First-principles data

r²SCAN gives LaAg5 in F-43m a mean atomic volume of 20.5 Å³ per atom.
PET-MAD-S 1.6 (machine-learned potential) gives Ga2Al2As3Sb in Fmm2 a mean atomic volume of 24.3 Å³ per atom.
PET-OMat-S (machine-learned potential) predicts that Al3As2Sb in P31m has a mean atomic volume of 25.6 Å³ per atom.
GGA-PBEsol gives CaCd2Sb2 in P-3m1 (at p = 8 GPa) a mean atomic volume of 24.4 Å³ per atom. Experimentally, CaCd2Sb2 (P-3m1) at ambient pressure has a volume of 28.44 Å³/atom (diffraction).
BEEF-vdW gives FeRuPt4 in Cmmm a mean atomic volume of 15.0 Å³ per atom.
GGA-PBEsol gives CsBaN3O6 in R3 a mean atomic volume of 18.8 Å³ per atom.
DFT-LDA gives MgF2 in Pa-3 (at p = 8 GPa) a mean atomic volume of 9.1 Å³ per atom. Experimentally, MgF2 (P42/mnm) at ambient pressure has a volume of 10.87 Å³/atom (diffraction).
MS-B86bl predicts that TiW in Cmmm has a mean atomic volume of 15.9 Å³ per atom.
optB88-vdW predicts that HfMoS2Te2 in P-3m1 (remark: doubtful: it relaxed to a cell whose proportions differ from the given one's by over 8%) has a mean atomic volume of 23.3 Å³ per atom.
r²SCAN gives ScRhTe in F-43m (+0.75% biaxial strain in the (001) plane) a mean atomic volume of 20.8 Å³ per atom.
r²SCAN gives MnFeIn2 in Fm-3m a mean atomic volume of 17.2 Å³ per atom.
DFT-LDA predicts that Ti6AlInN2 in Fm-3m has a mean atomic volume of 13.6 Å³ per atom.
r²SCAN predicts that TiVRhPt in Pmmm has a mean atomic volume of 14.3 Å³ per atom.
HSE gives Ba2La4SO7 in R3m a mean atomic volume of 21.5 Å³ per atom.
r²SCAN predicts that Ba2Zn2GePb in Amm2 has a mean atomic volume of 30.4 Å³ per atom.
r²SCAN+SOC predicts that SrMgAuSiGe in C2221 has a mean atomic volume of 21.0 Å³ per atom.